When Ruddlesden-Popper Sr2ZrO4 is calculated with GW (G0W0 from PBE), the computed direct gap Eg,dir is 5.115 eV.
When Ga3PAs2 (Imm2) is calculated with HSE06+D4, the computed direct gap Eg,dir is 1.479 eV.
We ran HSEsol on antiperovskite Ca3PbO (Pm-3m) and found that its computed direct gap Eg,dir is 0.326 eV.
When ZrGeTe4 (Cmc21) (-3.6% uniaxial strain along [001]) is calculated with PBE0@PBE, the computed direct gap Eg,dir is 1.530 eV.
We ran HSE06@PBE on Li2TaNbO6 (R-3) (-1% [1-100] uniaxial strain) and found that its computed direct gap Eg,dir is 4.942 eV.
When c-BP ((110) plane strained biaxially by -1.2%) is calculated with rSCAN, the computed direct gap Eg,dir is 3.477 eV. As measured, BP (F-43m) has a smallest direct gap of 4.25 eV (film, photo- and electroreflectance).
We ran PBE0@PBE on NaAgCl2 (P4/mmm) and found that its computed direct gap Eg,dir is 5.322 eV.
When elpasolite Rb2NaYF6 (Fm-3m) is calculated with HSE06@PBE, the computed direct gap Eg,dir is 8.617 eV.
We ran PBE0@PBE on tetragonal K2SnCl6 (P4/mnc) (-1.5% [001] uniaxial strain) and found that its computed direct gap Eg,dir is 4.769 eV.
We ran r2SCAN on ordered Sn0.5Si0.5O2 (Cmmm) (-0.5% [100] uniaxial strain) and found that its computed direct gap Eg,dir is 3.031 eV.
We ran PBE0 on In2Ga3AlP6 (P3m1) and found that its computed direct gap Eg,dir is 2.247 eV.
We ran LDA on PbZrO3 (P4mm) ((001) plane strained biaxially by -1.5%) and found that its computed direct gap Eg,dir is 2.629 eV.